AlCl3 (No. 12), -0.5% uniaxial strain along [010] | PET-OMAD-S+D3(BJ) (machine-learned potential) | volume per atom 21 A^3/atom; vs experiment: unstrained AlCl3 (C2/m): volume = 22.09 Å³/atom (diffraction)
TaZrPb2O6 (No. 123) | DFT (PBEsol) | volume per atom 14 A^3/atom